Simulation summary

Y₃PdAg₂ (P4/mmm) / PET-OMat-S (machine-learned potential) / shear modulus (Hill average): 20.13 GPa / Young's modulus (Hill average): 55.02 GPa / elastic constant C11: 82.86 GPa / elastic constant C12: 57.99 GPa / elastic constant C13: 62.82 GPa / elastic constant C33: 87.04 GPa
KCd2InTe2Se2 (Fmm2) / LDA / electron effective mass: 0.10 electron masses
Au₃Sn₄ (C2/m) / SevenNet-l3i5 (machine-learned potential) / formation energy: -0.2 eV per atom
Hf₅Au (Cmmm) / PET-MAD-S 1.6 (machine-learned potential) (remark: doubtful: it relaxed to a cell whose proportions differ from the given one's by over 8%) / formation energy: -0.2 eV per atom
Fe₄Ga₄SiGe (C2/m) / PBEsol+SOC (remark: not the ground state) / magnetic moment: 0.6 μB per atom
Cd₂SnS₂Te (P3m1) / PET-MAD-S 1.6 (machine-learned potential) / formation energy: -0.5 eV per atom
ScAu5 (F-43m) / r²SCAN / lowest optical phonon at the zone centre (negative if imaginary): -40.63 cm⁻¹
La₂Si (Cmcm) / SevenNet-l3i5 (machine-learned potential) (remark: doubtful: it relaxed to a cell whose proportions differ from the given one's by over 8%) / shear modulus (Hill average): 15.09 GPa / Young's modulus (Hill average): 40.29 GPa / Poisson's ratio (Hill average): 0.335 / longitudinal speed of sound in a polycrystal: 3.280 km/s / transverse speed of sound in a polycrystal: 1.633 km/s / elastic Debye temperature: 175.7 K
CaMgS₂O₈ (R-3) / HSE06 / computed band gap: 8.2 eV
NiB₄ (R-3m) / MACE-MPA-0 (machine-learned potential) / lowest optical phonon at the zone centre (negative if imaginary): 204.1 cm⁻¹
PbMg3Se2Te2 (Amm2) / r²SCAN / volume: 31 Å³ per atom
LaRu2Ga2C (P4/mmm) / LDA (remark: doubtful: it includes the strain energy of another functional's geometry) / formation energy: -0.4 eV per atom
Na2ThSb2 (P-3m1) / PBEsol (remark: without LO-TO splitting) / highest zone-center phonon: 176 cm⁻¹
Pt₂CdGa₂ (P-3m1) / PET-OMat-S (machine-learned potential) / elastic constant C44: 30.54 GPa / Poisson's ratio (Hill average): 0.385 / longitudinal speed of sound in a polycrystal: 3.622 km/s / transverse speed of sound in a polycrystal: 1.565 km/s / elastic Debye temperature: 199.7 K
MgH₄O₂I₂ (C2/m) / PBEsol / lowest optical phonon at the zone centre (negative if imaginary): 35.53 cm⁻¹ / mean electronic relative permittivity: 3.072 / long-wavelength refractive index (mean over directions): 1.753
D019 Fe₃Ga (P6₃/mmc), uniaxial strain ε = +1.6% along [0001] / r²SCAN / density of states within about 0.2 eV of the Fermi level: 0.566 states/eV per atom / spin polarisation near the Fermi level: -34.50 % / largest spin moment on one atom: 2.633 μB / energy relative to the unstrained cell: 2.680 meV/atom / uniaxial stress, positive in tension: 4.198 GPa; vs expt.: unstrained Fe3Ga (Fm-3m): ordered moment = 1.7 μB (for Fe)
CaGeO3 perovskite (Pnma), -2.25% biaxial strain in the (100) plane / OFR2 / computed band gap: 2.7 eV
HfNBr (Pmmn) / HSE06+D3(BJ) / volume: 20 Å³ per atom; vs expt.: volume = 21.12 Å³/atom (diffraction)
TiGeSi (Fdd2) / PBEsol+DMFT / largest lasting moment of a d shell in the paramagnet: 0.000 μB / largest instantaneous moment of a d shell: 1.636 μB / mass enhancement of the quasiparticles: 1.104
Hf₂RuPd (P4/mmm) / PBEsol (remark: without LO-TO splitting) / highest zone-center phonon: 177 cm⁻¹
CaGaH₅ (P2₁), (001) biaxial strain, ε = +3% / BLYP+D3(BJ) / volume: 10 Å³ per atom
MgCu₄Zn (F-43m) / PET-OMat-S (machine-learned potential) / volume: 14 Å³ per atom
SnFBr (C2/m), at 2 GPa / rVV10 / lattice constant c: 7.569 Å / density: 5.675 g/cm³ / mean distance to the nearest neighbour: 2.723 Å / shortest distance from Sn to its first shell of neighbours: 2.513 Å / longest distance from Sn to its first shell of neighbours: 2.513 Å
Y2Sc2Se3S (Pm) / LDA (remark: doubtful: it includes the strain energy of another functional's geometry) / formation energy: -1.9 eV per atom
MnNi7 (Fm-3m), -1.5% biaxial strain in the (001) plane / HSE06 (remark: doubtful: the cells may be in different spin or electronic states, so their differences needn't come from the stated change) / magnetic moment: 1.1 μB per atom
Sc₆SiGeC₂ (Fm-3m), +1.6% (001) biaxial strain, out-of-plane dimension fixed / LDA / density of states within about 0.2 eV of the Fermi level: 0.497 states/eV per atom
MgNi₃S₄ (P-43m), applied [001]–[110] shear of +1.5% / r²SCAN / density of states within about 0.2 eV of the Fermi level: 0.788 states/eV per atom / energy relative to the unstrained cell: 0.286 meV/atom / shear stress: 0.346 GPa
Mn₂Sb (P4/nmm) / PBEsol (remark: not the ground state) / volume: 15 Å³ per atom; vs expt.: volume = 18.17 Å³/atom (diffraction)
Cu3AsS4 (I-42m) / LDA (remark: without LO-TO splitting) / highest zone-center phonon: 344 cm⁻¹
AgAu₂Al (P6₃/mmc) / SOGGA / computed band gap: 0.0 eV
Ag2SnSb (R3m) / PBEsol / bulk modulus: 71 GPa
SrAu₂Al₃ (P6/mmm) / SevenNet-l3i5 (machine-learned potential) / formation energy: -0.5 eV per atom